[r2SCAN] TlCO₃ (Cmcm): ΔHf = -1.1 eV per atom
[r2SCAN] Ta21Se4S3 (Cm): ΔHf = -0.4 eV per atom
[r2SCAN] BaNb₂O₃ (Cmcm): ΔHf = -2.5 eV per atom
[r2SCAN+rVV10] Ba₂BiInSe₅ (Pnma): ΔHf = -1.4 eV per atom
[r2SCAN] Si₃As₄O₁₂ (I4̄3d): ΔHf = -2.1 eV per atom
[r2SCAN] Pd₄TlAs₂ (R3̄m): ΔHf = -0.3 eV per atom
[r2SCAN] NaNbO₃ (P2/c): ΔHf = -2.7 eV per atom; vs experimental value: NaNbO3 (orthorhombic perovskite, Pbcm): formation enthalpy -1299 kJ/mol (powder, 298 K, oxide melt solution calorimetry with thermochemical cycle)
[r2SCAN] ScTi2N2 (Immm): ΔHf = -1.7 eV per atom
[HSEsol] Sm₄Cd₂PdPtO₁₂ (P1̄): ΔHf = -2.2 eV per atom
[r2SCAN] B₇AsO₁₂ (P1̄): ΔHf = -2.4 eV per atom
[r2SCAN] orthorhombic FeSi₂: ΔHf = -0.3 eV per atom; vs experimental value: formation enthalpy -18.6 kcal/mol (298 K)
[r2SCAN] ZrRu3C (Pm-3m): ΔHf = -0.4 eV per atom